Computed values

alpha-BiTaO4 | PBE0 | low-frequency dielectric constant: 49.0; vs expt.: BiTaO4 (phase not stated): static permittivity 43.5 (ceramic, microwave frequency)
Li2MoO4 [R-3] | revPBE+D3 | E_f: -2.10 eV atom⁻¹; vs expt.: formation enthalpy -1520 kJ/mol (298.15 K, National Bureau of Standards evaluation of thermochemical measurements)
A15 V3Si [Pm-3n] | PBE+D3 | E_f: -0.52 eV atom⁻¹; vs expt.: formation enthalpy -185.6 kJ/mol (powder, calorimetry)
Ba6SbB3S12 [P21/c] | HSE06+D3 | a-axis length: 12.740 angstrom | b-axis lattice constant: 20.824 angstrom | c-axis lattice parameter: 8.232 angstrom | lattice angle β: 101.40 deg
Cs2Sb [Pnma] | r2SCAN0 | mean atomic volume: 49.0 Å^3/atom; vs expt.: volume 46.27 Å³/atom (diffraction)
La4FeSb2Se10 [Pbcm] | B3LYP (remark: in its own antiferromagnetic order) | net spin moment: 0.00 μB per atom
Tl3PS4 [Pnma] | revPBE+D3 (remark: D3 may have made this false) | calculated smallest direct gap: 2.23 eV; vs expt.: band gap 2.0 eV (from S K emission and absorption edges, error 0.2 eV, X-ray emission and absorption)
L12 FePt3 | r2SCAN+D4 | mean atomic volume: 14.5 Å^3/atom; vs expt.: volume 14.42 Å³/atom (diffraction)